DFT results

With revTPSS, we obtain for CsCl-type CdLa (at 2 gigapascals) a near-Fermi-level density of states (DOS, window half-width ≈ 0.2 eV) of 1.217 states/eV per atom and an average v<sub>F</sub> of 3.498 10⁵ m/s.
With DFT (LDA), we obtain for CsCl-type KI a calculated band gap E<sub>g</sub> of 3.3 eV. In experiments on KI (Fm-3m), the band gap is 6.1 eV.
With DFT-PBE, we obtain for Al<sub>2</sub>Cu [Cmcm] a cell volume per atom of 15 A^3/atom. Experimentally, Al2Cu (I4/mcm) has a volume of 14.96 Å³/atom (diffraction).
Calculations on Zn<sub>2</sub>STe [P3m1] (+1% biaxial strain parallel to (0001)) with DFT-PBEsol yield a calculated lowest direct band-gap energy E<sub>dir</sub> of 0.229 eV.
Calculations on WHfC [P3m1] with DFT (r2SCAN) (remark: doubtful) yield a ρ<sub>ph</sub>(300 K) in the ab plane of 89.58 micro-ohm cm, a phonon-limited resistivity along the c axis at 300 K of 89.35 micro-ohm cm, an electron-phonon coupling constant λ of 0.203 and a mean free path of electrons at 300 K of 6.838 nm.
With DFT-PBEsol, we obtain for cubic BSb a G<sub>VRH</sub> of 86.53 GPa, a Hill-averaged Young's modulus of 203.9 GPa, a single-crystal elastic constant C11 of 193.3 GPa, a single-crystal elastic constant C12 of 61.76 GPa and a single-crystal elastic constant C44 of 103.9 GPa.
Calculations on zinc-blende SiC (+3% biaxial strain parallel to (110)) with GFN1-xTB (tight binding) yield an electron effective mass of 0.44 m₀. In the lab, unstrained SiC (3C, F-43m) shows an electron mass of 0.32 m_e (conductivity).
With PBE+D3(BJ), we obtain for bcc K a near-Fermi-level density of states (DOS, window half-width ≈ 0.2 eV) of 0.726 states/eV per atom, an average v<sub>F</sub> of 8.380 10⁵ m/s, a direction-averaged Drude plasma frequency of 4.286 eV and a ⟨ρλ⟩ (orientational average) of 21.27 10⁻¹⁶ Ω m². In experiments on it, the plasma energy is 3.72 eV (bcc, optical).
With DFT-PBE, we obtain for rock-salt RbCl [Fm-3m] a B<sub>0</sub> of 14 GPa. In experiments on it, the bulk modulus is 16.3 GPa (rock salt, 298 K, adiabatic, from single-crystal elastic constants, ultrasonic pulse).
With rigid-ion Morse (force field), we obtain for delafossite CuAlO2 [R-3m] (-3% biaxial strain in the (0001) plane, other dimensions held) an elastic strain energy of 23.66 meV/atom and an average in-plane stress (tensile positive) of -13.75 GPa.
Calculations on BiAgTe<sub>2</sub> [R-3m] with DFT-PBEsol yield a B<sub>0</sub> of 59 GPa.
With DFT-PBE, we obtain for Al<sub>3</sub>NiPtIr [P4mm] a cell volume per atom of 14 A^3/atom.
Calculations on Na<sub>2</sub>ClF [P4/mmm] with WC yield a calculated band gap E<sub>g</sub> of 5.3 eV.
With DFT-PBEsol, we obtain for B2 AgMg (at 5 gigapascals) a single-crystal elastic constant C44 of 67.36 GPa, a polycrystalline Poisson's ratio ν (Hill average) of 0.324, a polycrystalline P-wave velocity of 4.710 km s⁻¹, a shear sound speed (polycrystalline) of 2.403 km s⁻¹ and a Debye temperature (elastic) of 313.8 K. In experiments on AgMg (beta', Pm-3m) at ambient pressure, the C44 is 47.55 GPa (single crystal, 300 K).
Calculations on Cs3NaCl4 [Pm-3m] with HSE06@PBE yield a calculated band gap E<sub>g</sub> of 5.3 eV.
Calculations on Al<sub>2</sub>MgGeN<sub>4</sub> [I-4] with PET-OMAD-S (machine-learned potential) yield a cell volume per atom of 11 A^3/atom.